- CsInMoS4 [F-43m]: PET-OMat-S (machine-learned potential) mean atomic volume 58.3 Å3/atom
- VCo2Sn [Fm-3m]: PBE mean atomic volume 13.6 Å3/atom; vs experiment: volume = 13.46 Å³/atom (diffraction)
- TaSbO5 [Cmmm], at 20 GPa: LDA mean atomic volume 15.4 Å3/atom
- Gd3SnGe4 [P-62c, #190]: PBE+U mean atomic volume 23.6 Å3/atom
- GaAlAs2 [Cm, #8], Cm ordered phase: PET-MAD-S 1.6 (machine-learned potential) mean atomic volume 22.9 Å3/atom
- zinc oxide: PBE mean atomic volume 12.5 Å3/atom; vs experiment: volume = 11.80 Å³/atom (diffraction)
- Cu2MgSiO4 [P-3m1, #164]: PBE mean atomic volume 11.0 Å3/atom
- CdHgZn2Te4 [R3m, #160], under biaxial strain of +1.5% in the (0001) plane: Stillinger-Weber (force field) mean atomic volume 31.5 Å3/atom
- NbTaV2Si4 [Pmmm, #47], under 4 GPa pressure: WC mean atomic volume 13.9 Å3/atom
- Li8PbO6 [R-3]: MACE-MPA-0 (machine-learned potential) mean atomic volume 9.6 Å3/atom; vs experiment: volume = 9.24 Å³/atom (diffraction)
- TiPt3Si4 [Pm, #6], under 6 GPa pressure: PBE mean atomic volume 15.0 Å3/atom
- Ni3Ag3Sn2 [P-4m2, #115], under biaxial strain of -2% in the (110) plane: LDA mean atomic volume 14.7 Å3/atom